| Crystal | Space group | System | lab value | Method | Remark | Result |
|---|---|---|---|---|---|---|
| rhombohedral Cd4HgSTe4 | #160 | - | - | Stillinger-Weber (force field) | - | VRH shear modulus G 21.05 GPa; Hill-averaged Young's modulus 54.76 GPa; elastic tensor component C11 76.08 GPa; elastic tensor component C12 31.88 GPa; elastic tensor component C13 29.19 GPa; elastic tensor component C33 79.77 GPa |
| tetragonal LaPdAsF | #129 | - | - | DFT (r2SCAN) | - | calculated band-gap energy 0.00 eV |
| hexagonal MoN2 | #194 | -1.2% uniaxial strain along [11-20] | - | DFT (PBEsol) | - | volume per atom 9.2 Å3/atom |
| tetragonal YNi2Si2 | #139 | +2% biaxial strain in the (110) plane, other dimensions held | - | PET-OMAD-S (machine-learned potential) | - | elastic strain energy 10.70 meV per atom; ⟨σ_∥⟩ (tension positive) 5.640 GPa |
| orthorhombic Ta2NbN3 | #46 | - | - | DFT (r2SCAN) | - | EPC constant λ 0.123; electron MFP at 300 K 30.78 nm |
| cubic SiC2N4 | #224 | at 4 GPa | - | DFT (r2SCAN) | - | a-axis length 6.567 angstrom; calculated density 1.268 g cm⁻³; average nearest-neighbor distance ⟨d_NN⟩ 1.257 angstrom; min. N–1NN distance 1.191 angstrom; maximum first-shell bond length around nitrogen 1.191 angstrom; dilatation ΔV/V -3.309 % |
| tetragonal LaAl2Sb | #123 | - | - | DFT (PBEsol) | doubtful | average electron speed at the Fermi level 5.955 10⁵ m/s |
| trigonal Zr2VMo3N6 | #149 | - | - | DFT (PBEsol) | - | E_f -0.99 eV/atom |
| YVO4 | I41/amd | - | band gap = 3.8 eV | DFT (LDA) | - | calculated band-gap energy 2.96 eV |
| monoclinic TaNO | #12 | -1.6% biaxial strain in the (001) plane | unstrained TaNO (C2/m): optical gap = 2.15 eV (roughly, at an unstated temperature) | DD-r²SCANH | - | calculated band-gap energy 3.67 eV |
| trigonal CoNiCuAl3 | #156 | +1.6% biaxial strain in the (11-20) plane | - | DFT (LDA) | - | N(E) within ~0.2 eV of E_F 0.410 states/eV per atom |
| orthorhombic B4PAs2Sb | #25 | +0.5% biaxial strain in the (100) plane | - | GLLB-SC | - | calculated lowest direct band-gap energy E_dir 1.011 eV |
| trigonal InAl3N2As2 | #156 | - | - | PET-MAD-S 1.6 (machine-learned potential) | - | min. optical phonon freq. at Γ (imag. as negative) 56.52 cm⁻¹ |
| orthorhombic MoPt3 | #59 | - | - | DFT (PBEsol) | - | volume per atom 15.0 Å3/atom |
| pyrite-type IrO2 | - | - | IrO2 (P42/mnm): volume = 10.68 Å³/atom (diffraction) | DFT (r2SCAN) | - | volume per atom 9.7 Å3/atom |
| tetragonal SrAgPtSi2 | #119 | - | - | SevenNet-l3i5 (machine-learned potential) | - | E_f -0.56 eV/atom |
| triclinic NbTiS4 | #2 | - | - | r²SCAN+D3(BJ) | - | volume per atom 19.1 Å3/atom |
| GePtS2Se2 | Imm2 | - | - | PET-OMat-S (machine-learned potential) | without LO-TO splitting | highest phonon wavenumber at q = 0 (without LO–TO splitting) 324 cm⁻¹ |
| tetragonal CdZnO2 | #141 | on the lattice of MgZnO2 | - | DFT (PBEsol) | - | calculated lowest direct band-gap energy E_dir 2.617 eV |
| Sb2Te5 | Fdd2 | - | - | BLYP | - | volume per atom 47.8 Å3/atom |
| γ-Nb4N3 | - | - | NbN0.75 (alloy): band gap = 0 eV (metallic, no gap) | DFT (r2SCAN) | - | calculated band-gap energy 0.00 eV |
| orthorhombic Zn3Te2O | #36 | - | - | PET-MAD-S 1.6 (machine-learned potential) | - | bulk elastic modulus 70 GPa |
| KLaHgBr6 | P312 | at 1 GPa | - | DFT (r2SCAN) | - | volume per atom 35.5 Å3/atom |
| orthorhombic Sc2Ag2AlGa | #38 | - | - | optPBE-vdW | - | volume per atom 19.0 Å3/atom |